[r2SCAN] V2CoC in R3m, No. 160: average volume per atom = 10.9 Å³ per atom
[SCAN] B4NPAs2 in P-4m2, No. 115: average volume per atom = 11.1 Å³ per atom
[PBEsol] AuCu2SbS4 in I-42m, No. 121, uniaxial [001] strain of +1%: average volume per atom = 20.2 Å³ per atom
[PET-OMAD-S+D3(BJ) (machine-learned potential)] copper(III) fluoride in R-3c, No. 167, biaxially strained by -1.2% in the (10-10) plane: average volume per atom = 11.3 Å³ per atom
[PET-MAD-S 1.6+D3(BJ) (machine-learned potential)] Al3P2Sb in I-4m2, No. 119, uniaxial [001] strain of +1%: average volume per atom = 23.0 Å³ per atom
[Stillinger-Weber (force field)] ordered Hg0.5Zn0.5Te in P-4m2, No. 115: average volume per atom = 30.9 Å³ per atom
[r²SCAN+rVV10] Sc3CoAl3Ge2 in P-62m, No. 189: average volume per atom = 16.7 Å³ per atom
[r²SCAN+D3(BJ)] GeAsSe in Pnna, No. 52, biaxially strained by -3% in the (001) plane: average volume per atom = 24.8 Å³ per atom; vs measured: unstrained GeAsSe (Pnna): volume 24.94 Å³/atom (diffraction)